{"compound": "Al₄NAs₂P", "space_group": "R3m", "method": "HSE06", "remark": "without LO-TO splitting", "top optical phonon [cm⁻¹]": 708}
{"compound": "NbCuNi₆", "space_group": "Cmmm", "system": "at 2 GPa", "method": "PBEsol", "density of states within about 0.2 eV of the Fermi level [states/eV per atom]": 1.069}
{"compound": "CaCdBr₂", "space_group": "R3̄m", "method": "PBEsol", "lowest optical phonon at the zone centre (negative if imaginary) [cm⁻¹]": 14.65, "mean electronic relative permittivity": 4.642, "long-wavelength refractive index (mean over directions)": 2.155, "birefringence (extraordinary less ordinary index)": -0.280}
{"compound": "CsTlBa₂Br₆", "space_group": "R3", "method": "WC", "energy of formation [eV per atom]": -2.07}
{"compound": "Ge₂NiF₆", "space_group": "P3̄", "method": "rVV10", "remark": "without LO-TO splitting", "top optical phonon [cm⁻¹]": 439}
{"compound": "Cr3Bi2", "space_group": "R-3m", "method": "PET-OMat-S (machine-learned potential)", "volume [Å³ per atom]": 18.8}
{"compound": "ordered In₀.₄Ga₀.₂Al₀.₄N", "space_group": "I4̄m2", "method": "PBEsol", "energy of formation [eV per atom]": -0.64}
{"compound": "Cu2Al7", "space_group": "P-31m", "system": "on the lattice of Ag2Al7", "method": "HSE06", "remark": "doubtful", "density of states within about 0.2 eV of the Fermi level [states/eV per atom]": 0.293}
{"compound": "NbW₃Si₈", "space_group": "Pmmm", "method": "r2SCAN", "electron-phonon coupling constant λ": 0.224, "electrons' mean free path at 300 K [nm]": 11.47}
{"compound": "ordered Sn₀.₂₅Ge₀.₇₅O₂", "space_group": "Immm", "method": "DD-RSH-CAM+SOC", "calculated smallest direct gap [eV]": 4.844}
{"compound": "HfMnAu₄", "space_group": "P4/mmm", "system": "at 8 GPa", "method": "MS-B86bl", "density of states within about 0.2 eV of the Fermi level [states/eV per atom]": 0.359, "spin polarisation near the Fermi level [%]": 18.98, "largest spin moment on one atom [μB]": 4.064}
{"compound": "ordered Sc₀.₅Al₀.₅N", "space_group": "P4̄m2", "method": "PBEsol", "lowest optical phonon at the zone centre (negative if imaginary) [cm⁻¹]": 268.6, "mean lattice thermal conductivity at 300 K [W/(m K)]": 83.56, "lattice thermal conductivity across the c axis at 300 K [W/(m K)]": 97.33, "lattice thermal conductivity along the c axis at 300 K [W/(m K)]": 56.01, "mean lattice thermal conductivity at 300 K with a single isotope of each element [W/(m K)]": 83.62}
{"compound": "K₃Cl₂Br", "space_group": "P3̄m1", "method": "PBEsol", "lowest optical phonon at the zone centre (negative if imaginary) [cm⁻¹]": 65.17}
{"compound": "Mg₃Cd₂ZnSe₆", "space_group": "P4̄m2", "method": "PBEsol", "bulk modulus [GPa]": 51}
{"compound": "TiRh₂Ge₂", "space_group": "I4/mmm", "method": "r2SCAN+rVV10", "density of states within about 0.2 eV of the Fermi level [states/eV per atom]": 0.547}
{"compound": "La₂PtPdP₂", "space_group": "P6̄m2", "method": "PBEsol", "energy of formation [eV per atom]": -1.38}
{"compound": "CaPtSiGe₂", "space_group": "I4mm", "method": "r2SCAN", "lowest optical phonon at the zone centre (negative if imaginary) [cm⁻¹]": 104.6}
{"compound": "ordered BeTe₀.₇₅Se₀.₂₅", "space_group": "Amm2", "system": "+1% biaxial strain in the (010) plane", "method": "SCAN+rVV10", "volume [Å³ per atom]": 22.2}
{"compound": "hexagonal BN", "system": "+1.5% shear strain between [11-20] and [1-100]", "lab value": "BN (hexagonal (h-BN), P63/mmc): smallest direct gap = 6.45 eV (film, doped, 300 K, photocurrent excitation spectroscopy)", "method": "HISS", "calculated smallest direct gap [eV]": 6.722}
{"compound": "InAl₂NP₂", "space_group": "Cm", "method": "r2SCAN", "remark": "without LO-TO splitting", "top optical phonon [cm⁻¹]": 645}
{"compound": "Ti₂RuSi₂", "space_group": "Immm", "method": "TM", "density of states within about 0.2 eV of the Fermi level [states/eV per atom]": 0.650}
{"compound": "ordered Na₀.₈Li₀.₂I", "space_group": "Immm", "method": "DD-RSH-CAM", "calculated band gap [eV]": 5.97}
{"compound": "BaIn₂H₂", "space_group": "P3̄m1", "method": "HSEsol", "lowest optical phonon at the zone centre (negative if imaginary) [cm⁻¹]": 84.88}
{"compound": "Zr₂MgAl", "space_group": "Cmmm", "system": "on the lattice of Zr2ZnAl", "method": "PBEsol+SOC", "calculated band gap [eV]": 0.00}
{"compound": "K3Au3H4F2", "space_group": "Cm", "method": "r2SCAN", "hole mass (harmonic mean over directions) [m_e]": 1.955, "shear modulus (Hill average) [GPa]": 3.05, "Young's modulus (Hill average) [GPa]": 8.40, "Poisson's ratio (Hill average)": 0.377, "longitudinal speed of sound in a polycrystal [km/s]": 1.776}
{"compound": "C54 TiGe2", "space_group": "Fddd", "system": "-1.5% uniaxial strain along [001], other dimensions held", "method": "PET-OMAD-S (machine-learned potential)", "lowest optical phonon at the zone centre (negative if imaginary) [cm⁻¹]": 107.6}
{"compound": "Zn3HgSe4", "space_group": "Cm", "method": "Stillinger-Weber (force field)", "shear modulus (Hill average) [GPa]": 27.29, "Young's modulus (Hill average) [GPa]": 72.09, "highest zone-centre vibration of the computed cell [cm⁻¹]": 327.2, "energy of mixing from ZnSe and HgSe in the P63mc structure [meV/atom]": 12.53, "Poisson's ratio (Hill average)": 0.321, "longitudinal speed of sound in a polycrystal [km/s]": 4.097}
{"compound": "HgZn3Se3Te", "space_group": "R3m", "method": "r2SCAN", "remark": "without LO-TO splitting", "top optical phonon [cm⁻¹]": 232}
{"compound": "MgHg₂Zn₃S₆", "space_group": "Cm", "method": "PBEsol", "hole mass (harmonic mean over directions) [m_e]": 0.360, "shear modulus (Hill average) [GPa]": 23.43, "Young's modulus (Hill average) [GPa]": 63.02, "Poisson's ratio (Hill average)": 0.345, "longitudinal speed of sound in a polycrystal [km/s]": 4.356, "transverse speed of sound in a polycrystal [km/s]": 2.121}
{"compound": "ordered Sn₀.₂₅Ge₀.₂₅Si₀.₅O₂", "space_group": "P2/m", "method": "SOGGA", "hole mass (harmonic mean over directions) [m_e]": 1.291}
{"compound": "In₂Al₅P₃As₄", "space_group": "R3m", "method": "SCAN+rVV10", "energy of formation [eV per atom]": -0.52}
{"compound": "CaMgAgEu", "space_group": "F4̄3m", "method": "r2SCAN", "remark": "not the ground state", "volume [Å³ per atom]": 28.7}